Simulation summary

[r²SCAN] PdRuYLa (No. 216), (110) facet, 9.9 Å thick film: density of states within about 0.2 eV of the Fermi energy = 0.575 states/eV per atom
[HSE] Al3As2Sb (Pmn21): E_form = -0.5 eV per atom
[HISS+SOC] CuBaSeF (No. 129), (100) facet, 6.2 Å thick film: calculated minimum direct band gap = 2.571 eV; vs measured: bulk CuBaSeF (P4/nmm): band gap 3.0 eV (optical measurement)
[PET-OMat-S (machine-learned potential)] ordered ZrSn0.375Si0.125Ge0.5 (No. 8): bulk modulus = 110 GPa
[r²SCAN] RhIr4Mo5 (No. 123): unit cell dimension a = 2.748 Å, lattice parameter c = 19.48 Å
[GGA-PBEsol] Zn4KP3 (No. 166), (11-20) facet, 8.0 Å thick film: electron affinity (EA) = 3.3 eV
[r²SCAN] In3As2P (No. 36): m_h* (harmonic average over directions) = 0.096 m0, G_H = 30.37 GPa, aggregate Young's modulus Y (VRH) = 78.15 GPa, E_mix (ref. InP and InAs, both P63mc) = 1.841 meV/atom, Poisson's ratio (Voigt–Reuss–Hill average) = 0.286, empirical-model Hv = 4.587 GPa
[r²SCAN+SOC] BaMo6Te8 (R-3) (remark: doubtful: the average over energy may be far from the value at the Fermi level itself, and can even change the other way): density of states within about 0.4 eV of the Fermi energy = 0.319 states/eV per atom
[r²SCAN] Hg2Zn2SeTe3 (R3m), Cl substituting for Se, 1 in 4: unit cell dimension a = 4.481 Å, lattice parameter c = 43.22 Å, mean dopant–neighbour distance over the 4 closest atoms = 3.062 Å, atomic volume change ΔΩ/Ω_0 = 2.902 %
[MACE-MPA-0 (machine-learned potential)] AlAgSiSe4 (No. 82): cell volume per atom = 25 Å3/atom
[AM05] NbTiBa2O6 (No. 123), neutral titanium self-interstitial, supercell of 30 atoms: density of states within about 0.4 eV of the Fermi energy = 0.330 states/eV per atom
[r²SCAN] IrMo2ReTa4 (No. 47): θ_D^el = 363.0 K
[r²SCAN+rVV10] IrFeVTa5 (No. 25): E_form = -0.2 eV per atom
[rVV10] SnZrSe4 (No. 36): softest optical mode frequency at q = 0 (negative if unstable) = 21.44 cm⁻¹
[GGA-PBEsol] AlBa2SiP (No. 2), neutral antisite phosphorus on the aluminum sublattice, relative to the pure elements, supercell of 30 atoms: E_form = -0.1 eV
[rev-vdW-DF2] Zr2TaSnSe8 (Pm), sheet, 2 layers: work function φ = 5.5 eV
[GGA-PBEsol] tantalum digermanide (No. 153), gallium incorporated on the germanium sublattice, 1 in every 18 substituted: substitution energy = -0.1 eV
[MS1] Ag4Cd2Ge2SeSTe6 (Pm) (remark: doubtful: it includes the strain energy of another functional's geometry): E_mix (ref. Ag2CdGeSeTe3 and Ag2CdGeSTe3, both Ama2) = -0.423 meV/atom
[GGA-PBEsol] SrLaNiO4 (I4mm), Co substituting for Ni, 1 in 5: density of states within about 0.4 eV of the Fermi energy = 0.332 states/eV per atom, spin polarisation near the Fermi level = -6.50 %, total spin magnetic moment of the cell = 0.183 μB, highest spin moment of any atom = 0.139 μB
[r²SCAN] rubidium bisulfide (No. 11), (010) facet, 15.1 Å thick film: surface energy σ = 0.2 J m⁻²
[r²SCAN] H2MnPCO6 (C2/m), Ge substituting for P, 1 in 4 (remark: doubtful): substitution energy = 3.3 eV
[HSEsol] Sc8C2O (No. 12), (110) facet, 16.8 Å thick film: density of states within about 0.2 eV of the Fermi energy = 0.748 states/eV per atom
[PBEsol+DMFT] Cr23C6 (No. 225), aluminum incorporated on the chromium sublattice (4-fold site), 1 in every 23 substituted: max. long-lived d moment (PM state) = 0.578 μB, maximum instantaneous local moment of a d shell = 2.119 μB
[WC] aluminum(III) oxide (No. 14): calculated minimum direct band gap = 4.340 eV; vs measured: Al2O3 (α, R-3c): band gap 8.8 eV (300 K)